La-Pt-Zn compound LaPt$_{2}$Zn$_{2}$ (I4/mmm), (100) slab, 8.0 Å slab
functional: HISS
remark: doubtful
density of states within about 0.2 eV of the Fermi energy: 0.369 states/eV per atom

Sc-Ag-Zn-Al compound ScAgZnAl (F-43m), (110) slab, 6.8 Å slab
functional: r²SCAN+SOC
computed bandgap energy: 0.0 eV

Sc$_{2}$Ga$_{3}$AlN$_{6}$ (scandium gallium aluminum nitride) (Cmmm), (010) slab, 6.4 Å slab
functional: HSE06
surface energy per unit area: 0.9 J m-2

Mg3HfMn2N6 (C2/m)
functional: r2SCAN
remark: not the ground state
bulk modulus B$_{0}$: 209 GPa

Mg$_{2}$VO$_{3}$ (magnesium vanadium oxide) (Immm), neutral vacant oxygen site (site 2 of 2), 48-site supercell, all Δμ = 0 relative to the elemental phases
functional: PBEsol
formation energy E$_{f}$: 5.8 eV

MgTi2Ir2 (P4/mbm), (100) surface, 11.1 Å film
functional: HSE06
work function Φ: 3.9 eV

ZnIn$_{2}$S$_{4}$ (zinc indium sulfide) (P-42m)
functional: PET-OMat-S (machine-learned potential)
average volume per atom: 25 A^3/atom
expt.: ZnIn2S4 (R3m): volume = 22.65 Å³/atom (diffraction)

SnGeSi$_{10}$ (P3m1), neutral germanium-on-silicon antisite defect (site 5 of 10), 48-site supercell, all Δμ = 0 relative to the elemental phases
functional: SevenNet-0 (machine-learned potential)
formation energy E$_{f}$: -0.1 eV